When ordered Na<sub>1.5</sub>Li<sub>0.5</sub>ZnS<sub>2</sub> [No. 44] (under uniaxial strain of +0.8% in the [100] direction) is calculated with DFT-r2SCAN, the volume is 19.8 Å³/atom. When ordered CGe<sub>2.5</sub>Si<sub>2.5</sub> [No. 156] is calculated with DFT-PBEsol, the volume is 17.8 Å³/atom. We ran DFT-PBEsol on B1 CsCl and found that its volume is 40.9 Å³/atom. In experiments on it, the volume is 43.24 Å³/atom (diffraction). We ran RPBE on ordered Mg<sub>0.5</sub>Zn<sub>0.5</sub>O [No. 160] ((0001)-plane biaxial strain: +1.2%) and found that its volume is 12.9 Å³/atom. When Ce4AuPdCu2 [Pmmm] (at 2 GPa) is calculated with DFT-PBE, the volume is 20.9 Å³/atom. When Ti2NbN3 [C2/m] (-1% biaxial strain in the (001) plane) is calculated with DFT-PBEsol, the volume is 9.6 Å³/atom. When Sn<sub>6</sub>SSe<sub>3</sub>Te<sub>2</sub> [No. 6] is calculated with DFT (LDA), the volume is 26.9 Å³/atom. When Nb<sub>3</sub>WO<sub>8</sub> (niobium tungsten oxide) [No. 10] (at p = 5 GPa) is calculated with MACE-MPA-0 (machine-learned potential), the volume is 12.1 Å³/atom. When PdCoSi<sub>4</sub> (palladium cobalt silicide) [No. 166] (at p = 10 GPa) is calculated with DFT-PBEsol, the volume is 13.3 Å³/atom. We ran DFT-PBEsol on TiSi (titanium silicide) [No. 65] and found that its volume is 14.1 Å³/atom. We ran DFT-PBEsol on MgAl<sub>2</sub>O<sub>4</sub> spinel (at p = 1.5 GPa) and found that its volume is 9.4 Å³/atom. When MgAl2O4 (Fd-3m) at ambient pressure is measured, the volume is 9.87 Å³/atom (diffraction). When ordered W<sub>0.8</sub>Mo<sub>0.2</sub> [No. 69] ((100)-plane biaxial strain: -1%) is calculated with DFT-PBE, the volume is 15.9 Å³/atom. When LaTi<sub>2</sub>ScO<sub>6</sub> (lanthanum titanium scandium oxide) [No. 8] is calculated with vdW-DF-C09, the volume is 11.9 Å³/atom. We ran PET-OMat-S (machine-learned potential) on FeCo2NiB4 [Amm2] and found that its volume is 7.9 Å³/atom. We ran DFT-PBE on Nb3Ru6Co2Ni [Pmm2] (at 4 GPa) and found that its volume is 13.7 Å³/atom. When CoNb<sub>3</sub>S<sub>6</sub> (cobalt niobium sulfide) [No. 182] ((0001)-plane biaxial strain: +3%) is calculated with GFN1-xTB (tight binding), the volume is 15.8 Å³/atom. We ran SevenNet-l3i5+D3(BJ) (machine-learned potential) on Nb<sub>2</sub>O<sub>5</sub> (niobium oxide) [No. 59] and found that its volume is 14.5 Å³/atom. Measurements on Nb2O5 (C2/c) find a volume of 11.91 Å³/atom (diffraction). When CaHf<sub>2</sub>O<sub>5</sub> (calcium hafnium oxide) [No. 63] is calculated with DFT (LDA), the volume is 13.9 Å³/atom. When MgHgZnTe3 [Imm2] (+1% uniaxial strain along [010]) is calculated with DFT-PBEsol, the volume is 31.9 Å³/atom. We ran SevenNet-l3i5 (machine-learned potential) on Zr<sub>3</sub>Al<sub>3</sub>C<sub>5</sub> (zirconium aluminum carbide) [No. 194] (under uniaxial strain of +1% in the [0001] direction) and found that its volume is 12.4 Å³/atom. We ran PET-OMat-S (machine-learned potential) on Cs<sub>2</sub>AgBiBr<sub>6</sub> (cesium silver bismuth bromide) [No. 225] and found that its volume is 37.8 Å³/atom. We ran SevenNet-0 (machine-learned potential) on Sr<sub>2</sub>NbRuO<sub>6</sub> (strontium niobium ruthenium oxide) [No. 87] and found that its volume is 13.0 Å³/atom. When FePO4 [Cmcm] (+2% biaxial strain in the (001) plane) is calculated with PET-OMat-S (machine-learned potential), the volume is 11.5 Å³/atom. Experimentally, unstrained FePO4 (P3121) has a volume of 13.94 Å³/atom (diffraction). When Al<sub>7</sub>PAs<sub>6</sub> [No. 44] ((001)-plane biaxial strain: -1%) is calculated with PET-OMat-S (machine-learned potential), the volume is 22.9 Å³/atom.